First-principles data

Formula, Space group, Case, Functional, Computed smallest direct gap [eV], experiment
CuBiO2, P21/m, -2.25% biaxial strain in the (001) plane, PBE0, 2.873, -
LaGaN2, P3121, -3.6% uniaxial strain along [0001], r²SCAN, 3.217, -
B7N2P3As2, R3m, -, HSE, 0.999, -
N, R-3c, at 2 GPa, RS-DDH, 12.58, "N2 (Pa-3): optical gap = 8.5 eV (film, 6 K, VUV absorption)"
YAgTeSe, P2/m, -, HSE, 1.432, -
orthorhombic ZnGeN2, Pna21, -, HSE06@PBE, 3.251, "band gap = 3.3 eV (orthorhombic, direct)"
ordered Rb0.5K0.5ClF6, R-3, -2% biaxial strain in the (11-20) plane, r²SCAN, 3.523, -
SrTiV2O8, P-3m1, +2.4% biaxial strain in the (11-20) plane, GGA-PBEsol, 2.202, -